DFT results

Within r2SCAN, ZnYCsSe3 in Cmcm, no. 63 is found to have an incompressibility of 27 GPa. cristobalite-type phosphorus oxynitride in I212121, no. 24 was studied in r2SCAN, where its incompressibility equals 58 GPa. Measurements on PON (alloy, I-42d) find a bulk modulus of 71 GPa (X-ray diffraction in a diamond anvil cell to 48 GPa). MgLa3 in P4/mmm, no. 123 was studied in PBE, where its incompressibility equals 28 GPa. Os2YC2 in P-3m1, no. 164 was studied in r2SCAN, where its incompressibility equals 232 GPa.